First-principles data

L12 FePt3 by PBE+D3 -> volume per atom 14.4 Å3/atom [measured: volume 14.42 Å³/atom (diffraction)]
hexagonal sodium antimonide (space group P63/mmc, No. 194) by GGA-PBEsol -> lattice constant a 5.316 Å, cell length c 9.452 Å [measured: a = 5.36, c = 9.5 Å (α, hexagonal)]
Cu6Sn5 (space group C2/c, No. 15) by LAK -> ΔHf 0.12 eV per atom [measured: formation enthalpy -77.4 kJ/mol (η', 298 K)]
calcite-type iron borate, after r2SCAN+U structural relaxation by PBEsol with its own U and V -> Fe spin moment 3.99 μ_B [measured: ordered moment 4.7 μB (for Fe, at 77 K)]
rutile ZnF2 (space group P42/mnm), on the r2SCAN structure by AFQMC (remark: in a supercell of 12 atoms, carried to the infinite crystal by the RPA) -> volume per atom 11.6 Å3/atom [measured: volume 11.56 Å³/atom (diffraction)]
xenotime thulium phosphate by RPBE -> top Γ-point phonon frequency ν_max with the long-range dipole-dipole (LO-TO) correction 1124 1/cm
skutterudite iridium triarsenide by r2SCAN0 -> second-order elastic constant C33 319 GPa, second-order elastic constant C44 105 GPa, second-order elastic constant C66 105 GPa
MnP-type platinum monogermanide by revPBE+D3 -> lattice constant a 5.722 Å, unit-cell edge length b 3.686 Å, cell length c 6.062 Å [measured: a = 5.719, b = 3.697, c = 6.084 Å (diffraction, on the paper's own axes)]
thallium (space group P63/mmc, No. 194) by LAK -> bulk modulus K 20 GPa [measured: bulk modulus 35.9 GPa (298 K, isothermal)]
spinel tin nitride (space group Fd-3m, No. 227) by HSE06+D3 -> isotropic shear modulus 114 GPa, E_iso 289 GPa, aggregate Poisson's ratio 0.270, second-order elastic constant C11 310 GPa, second-order elastic constant C12 159 GPa, second-order elastic constant C13 159 GPa [measured: shear modulus 64 GPa (γ, spinel, nanoindentation)]
orthorhombic Ni4B3 by GGA-PBE -> ΔHf -0.28 eV per atom [measured: formation enthalpy -179.1 kJ/mol (orthorhombic, 298 K)]
Ba(IO3)2·H2O (space group C2/c, No. 15) by MS2 -> lattice constant a 13.202 Å, unit-cell edge length b 8.079 Å, cell length c 9.053 Å, ∠(a, c) 131.66 ° [measured: b = 7.981 Å (single crystal, 295 K, single-crystal X-ray diffraction, on the paper's own axes)]
CuHg(SeO3)2 (space group P21/c, No. 14) by LDA -> ΔHf -0.88 eV per atom
chalcopyrite CuInSe2 (space group I-42d) by MS2 -> ΔHf -0.37 eV per atom [measured: formation enthalpy -200 kJ/mol, or -0.52 eV/atom]
scheelite-type barium molybdate by HSE06 -> second-order elastic constant C33 82.9 GPa, second-order elastic constant C44 27.5 GPa, second-order elastic constant C66 30.8 GPa
α-boron suboxide by vdW-DF3-opt2 -> lattice constant a 5.377 Å, cell length c 12.263 Å [measured: a = 5.37, c = 12.31 Å (rhombohedral, hexagonal axes)]
orthorhombic calcium bromide by PET-MAD (a learned potential that was trained on r2SCAN), at its own relaxed structure and not DFT's -> ΔHf -2.30 eV per atom [measured: formation enthalpy -683.2 kJ/mol, or -2.36 eV/atom (single crystal, 298.15 K, solution calorimetry)]
α-calcium fluoride, geometry optimized with r2SCAN by AFQMC, under hydrostatic pressure (remark: in a supercell of 6 atoms, carried to the infinite crystal by the RPA) -> bulk modulus K 86 GPa [measured: bulk modulus 82.71 GPa (single crystal)]
delafossite palladium cobaltate by revPBE+D3 -> lattice constant a 2.829 Å, cell length c 17.809 Å [measured: a = 2.831, c = 17.746 Å (delafossite 3R, hexagonal setting, powder X-ray diffraction)]
diopside (calcium magnesium metasilicate) by LAK -> isotropic shear modulus 76.5 GPa, E_iso 190 GPa, aggregate Poisson's ratio 0.238, second-order elastic constant C11 224 GPa, second-order elastic constant C12 78.1 GPa, second-order elastic constant C13 60.4 GPa [measured: shear modulus 63.7 GPa (diopside, 298 K, average over crystal directions), Young's modulus 160.3 GPa (diopside), Poisson's ratio 0.26 (diopside)]
CeIn3 (space group Pm-3m, No. 221) by r2SCANh -> volume per atom 26.2 Å3/atom [measured: volume 25.80 Å³/atom (diffraction)]
chromium(III) sulfate (space group R-3, No. 148) by vdW-DF-cx -> lattice constant a 8.110 Å, cell length c 22.034 Å [measured: a = 8.124, c = 21.944 Å (diffraction)]
Li2ZnSnSe4 (space group Pc, No. 7) by PBE0 -> volume per atom 24.9 Å3/atom [measured: volume 24.45 Å³/atom (296 K, diffraction)]
AlB2-type yttrium disilicide by r2SCAN+rVV10 -> lattice constant a 4.059 Å, cell length c 3.984 Å [measured: a = 3.83, c = 4.14 Å (diffraction)]
tetragonal TiRh by r²SCAN -> volume per atom 14.7 Å3/atom [measured: volume 14.60 Å³/atom (diffraction)]
Rb2In2(Te4O10)(TeO3)2 (space group P-1, No. 2) by GGA-PBE -> lattice constant a 5.865 Å, unit-cell edge length b 7.791 Å, cell length c 11.311 Å, α 79.37 °, ∠(a, c) 89.63 °, unit cell angle ∠(a, b) 71.85 °
Ba2BiFeS5 (space group Pnma) by RPBE -> lattice constant a 12.470 Å, unit-cell edge length b 9.007 Å, cell length c 9.318 Å [measured: a = 12.096, b = 8.893, c = 8.824 Å (orthorhombic Pnma, powder, 300 K, synchrotron XRPD Rietveld, on the paper's own axes)]
K2CuIn3Se6 (space group C2/c, No. 15) by B3LYP -> ΔHf -0.94 eV per atom
BaIn2O4 (space group P21/c, No. 14), geometry optimized with r2SCAN by HSE06 -> calculated minimum direct band gap 2.71 eV [measured: band gap 2.8 eV (monoclinic, powder, diffuse reflectance)]
rock-salt RbBr (space group Fm-3m) by LDA -> lattice constant a 6.668 Å [measured: a = 6.85 Å]
zircon-type ytterbium phosphate by RPBE -> ΔHf -2.51 eV per atom [measured: formation enthalpy -1937 kJ/mol (powder, 298 K, oxide-melt drop solution calorimetry)]
perovskite potassium magnesium fluoride (space group Pm-3m, No. 221) by LDA -> second-order elastic constant C33 167 GPa, second-order elastic constant C44 49.4 GPa, second-order elastic constant C66 49.4 GPa [measured: C44 49.83 GPa]